Computed values

The (001) face of Fe2Pd8Sb (space group C2/m) (11.8 Å film) was studied in HSE, where its calculated band gap Eg equals 0.00 eV.

Within HSE, HfGe (space group Cmcm) is found to have a calculated band gap Eg of 0.00 eV. In the lab, HfGe (Pnma) shows a band gap of 0 eV (metallic, no gap).

A film with its surfaces parallel to the (10-11) planes of AuAg4 (about 10 Å thick ({733} on the underlying cubic axes), with In for the outermost Ag) was studied in HSE, where its calculated band gap Eg equals 0.00 eV.

Zr2TiS3Se3 (space group R3) was studied in HSE06+D3, where its calculated band gap Eg equals 0.94 eV.

Ti5Ru6As (space group Immm) was studied in GGA-PBEsol, where its calculated band gap Eg equals 0.00 eV.

The (11-20) surface of Mg2Cd3S3Se2 (space group R3m) (8.3 Å film) was studied in PBEsol+D3, where its calculated band gap Eg equals 2.01 eV.

Within HSE, TiGeO4 (space group I4_1/a) is found to have a calculated band gap Eg of 4.37 eV.

Within HISS, the (001) face of Cs2TlVSe4 (space group I-42m) (11.5 Å film) is found to have a calculated band gap Eg of 1.99 eV.

ZnCdHg2S3Se (space group Pm) was studied in DFT-LDA, where its calculated band gap Eg equals 0.00 eV.

The (110) face of Y2SbTe (space group P4/mmm) (18.3 Å film) was studied in r²SCAN, where its calculated band gap Eg equals 0.00 eV.

The (110) face of HfV2O6 (space group C2/m) (12.9 Å film) was studied in HSE, where its calculated band gap Eg equals 2.81 eV.

The (100) face of InBiO4 (space group Cmmm) (10.2 Å film) was studied in r²SCAN, where its calculated band gap Eg equals 0.00 eV.

Within GGA-PBEsol, ordered Sn0.8Ge0.2Te (space group R-3m) is found to have a calculated band gap Eg of 0.00 eV.

The (100) surface of YMn2B2 (space group I4/mmm) (3.4 Å film) was studied in HSE, where its calculated band gap Eg equals 0.00 eV.

A (110) film of Y3Pt2Ni (about 12 Å thick ({110} on the underlying cubic axes), with Ir for the outermost Pt) was studied in r²SCAN, where its calculated band gap Eg equals 0.00 eV.

Within HSE, Au2Ag3 (space group C2/m) is found to have a calculated band gap Eg of 0.00 eV.

Within DFT-LDA, the (001) face of Mg2Ga2Al3 (space group C2/m) (13.3 Å film) is found to have a calculated band gap Eg of 0.00 eV.

Within GGA-PBEsol, the (11-20) face of MgV4AlC2 (space group P-6m2) (4.4 Å film) is found to have a calculated band gap Eg of 0.00 eV.

Within SCAN+rVV10, the (11-20) surface of Ti4InSbN2 (space group P-6m2) (7.9 Å film) is found to have a calculated band gap Eg of 0.00 eV.

Within HSE12s, the (100) face of TaNb2Mo5 (space group I4/mmm) (9.0 Å film) is found to have a calculated band gap Eg of 0.00 eV.

Within HSE, V5Mo (space group Cmmm) is found to have a calculated band gap Eg of 0.00 eV.

Within r²SCAN, MnAl (space group Pmma) is found to have a calculated band gap Eg of 0.00 eV.

Within WC, FePd3Cu (space group Cmcm) is found to have a calculated band gap Eg of 0.00 eV.

Within r²SCAN, the (10-10) face of CsMgBr3 (space group P6_3/mmc) (19.6 Å film) is found to have a calculated band gap Eg of 5.00 eV.

Cd2Zn3S2Se3 (space group Imm2) was studied in HSE, where its calculated band gap Eg equals 1.97 eV.

Within r²SCAN, CaYO4 (space group Cm) is found to have a calculated band gap Eg of 0.00 eV.

Within HSE, the (10-10) face of Y2Ni3Cu (space group P6_3/mmc) (4.4 Å film) is found to have a calculated band gap Eg of 0.00 eV.

Within HSE, B1 AlN is found to have a calculated band gap Eg of 6.07 eV. When AlN (2H, P63mc) is measured, the band gap is 6.2 eV (300 K).

Ti3In (space group P4/mmm) was studied in HSE, where its calculated band gap Eg equals 0.00 eV.

Au3Ag2In2 (space group P-1) was studied in r²SCAN, where its calculated band gap Eg equals 0.00 eV.

Within HSE, the (11-20) face of RbLi2YCl6 (space group R-3) (6.5 Å film) is found to have a calculated band gap Eg of 6.08 eV.

The (001) face of Co4GaSe8 (space group F-43m) (5.0 Å film) was studied in r²SCAN, where its calculated band gap Eg equals 0.00 eV.